A (010)-oriented surface of CaSb2 (space group #11) (10.7 Å thick film) was studied in WC, where its work function equals 3.79 eV.
Within r2SCAN+D4, the (110) surface of LiAg2Cd (space group Fm-3m) (9.1 Å film) is found to have a work function of 4.00 eV.
Within vdW-DF-cx, a (11-20)-oriented surface of Al4C2Si (space group #166) (5.3 Å thick film) is found to have a work function of 4.15 eV.
A (0001) slab of SnMn3 (roughly 8 angstroms thick) was studied in GGA-PBEsol, where its work function equals 4.52 eV.
In the lab, the (110) surface of Al (Fm-3m) shows a work function of 4.28 eV (fcc, (110) face). Within GGA-PBEsol, a (110)-oriented surface of Al (space group #225) (14.2 Å thick film) is found to have a work function of 4.14 eV.
Within revPBE, a (0001)-oriented surface of Al3Cu2 (space group #164) (15.2 Å thick film) is found to have a work function of 4.21 eV.
A (10-10) film of AgTiGe (about 12 Å thick (on the ordered crystal's own axes)) was studied in WC, where its work function equals 3.63 eV.
A (001) slab of NiSi (~8 Å thick, outermost Ni replaced by Ti) was studied in GGA-PBE, where its work function equals 3.72 eV.
In the lab, Ca2N (R-3m) shows a work function of 2.6 eV (photoemission). A (11-20)-oriented surface of Ca2N (space group #166) (8.9 Å thick film) was studied in GGA-PBE, where its work function equals 1.25 eV.
Experimentally, CoSi2 (Fm-3m) has a work function of 4.4 eV (approximate mid-value of reported values). Within LDA, a (111)-oriented surface of CaF2-type CoSi2 (9.2 Å thick film) is found to have a work function of 5.38 eV.
The (110) surface of TiSiGe (space group F222) (8.4 Å film) was studied in optB88-vdW, where its work function equals 4.03 eV.
A (010)-oriented surface of Ni3FeB4 (space group #38) (7.1 Å thick film) was studied in GGA-PBEsol, where its work function equals 5.03 eV.
Within PBE+D3(BJ), a freestanding sheet of MoTaSe4 (space group #12) (3-layer stack) is found to have a work function of 5.44 eV.
Within GGA-PBE, a (010)-oriented surface of CrB-type YGe (10.8 Å thick film) is found to have a work function of 2.57 eV.
Within HSE, a (11-20) slab of TaN (roughly 9 angstroms thick) (remark: doubtful: this k-mesh is coarse for a metal) is found to have a work function of 4.64 eV.
The (100) surface of LuNi2B2C (space group I4/mmm) (5.2 Å film) was studied in r²SCAN, where its work function equals 4.25 eV.